fcc Ir (Fm-3m) by SCAN => calculated bandgap energy 0.00 eV; vs experiment: band gap 0 eV (fcc, a metal, no gap)
PtNi3Ge2Si2 (Pm), under uniaxial strain of +1% in the [010] direction by GGA-PBE => calculated bandgap energy 0.00 eV
Zr2Pb4C3Ge3 (P3m1) by GGA-PBE => mean density of states in a window of roughly ±0.4 eV centred on E_F 0.453 states/eV per atom
WMoSi4 (C2/m), under uniaxial strain of +1% in the [100] direction by PET-OMat-S (machine-learned potential) => V/N 13.7 A^3/atom
thallium(I) chloride (Cmcm), +0.5% biaxial strain parallel to (100) by GGA-PBEsol => m_h* (harmonic average over directions) 0.469 m_0, elastic strain energy 0.104 meV atom⁻¹, mean biaxial stress (tension positive) 0.160 GPa; vs experiment: unstrained TlCl (Pm-3m): hole mass 0.58 m_e (along [100], polaron mass, X point, parallel to 100, cyclotron resonance)
HfTiN2 (Pmmn), -1% biaxial strain in the (001) plane by PET-MAD-S 1.6 (machine-learned potential) => V/N 10.5 A^3/atom
C15 HfZn2 (Fd-3m) by PET-OMat-S (machine-learned potential) => V/N 16.5 A^3/atom; vs experiment: volume 16.34 Å³/atom (diffraction)
Ti3CN2 (C2/c) by PET-OMAD-S (machine-learned potential) => G_H 184.6 GPa, polycrystalline Young's modulus (Hill) 451.7 GPa, Hill-averaged Poisson ratio 0.224, longitudinal acoustic velocity (polycrystalline average) 9.825 km/s, v_t (polycrystal) 5.863 km/s, Debye temperature from elastic constants 913.4 K
Na2PtO2 (Immm), +2.4% biaxial strain parallel to (001) by GGA-PBE => V/N 14.6 A^3/atom; vs experiment: unstrained Na2PtO2 (Immm): volume 13.71 Å³/atom (diffraction)
silicon dioxide (P1), +1% biaxial strain parallel to (001) by DFT-LDA => electron band mass 2.29 m_0; vs experiment: SiO2 (amorphous): electron mass 0.5 m_e (film, tunnelling effective mass, thermally grown thin oxide, Fowler-Nordheim tunnelling)
cubic boron arsenide by rev-vdW-DF2 => G_H 124.1 GPa, polycrystalline Young's modulus (Hill) 282.5 GPa, C11 263.2 GPa, C12 63.51 GPa, C44 143.6 GPa; vs experiment: shear modulus 128 GPa (zincblende, single crystal, averaged), Young's modulus 388 GPa (cubic, single crystal), C11 291 GPa (single crystal, 295 K, picosecond interferometry), C12 76 GPa (single crystal, 295 K, picosecond interferometry), C44 149 GPa (cubic, single crystal, 298 K)
AlSb (F-43m) by revPBE (remark: without LO-TO splitting) => maximum zone-center phonon frequency (no LO-TO splitting) 301 1/cm; vs experiment: highest zone-centre phonon 319 cm⁻¹ (infrared reststrahlen reflectivity)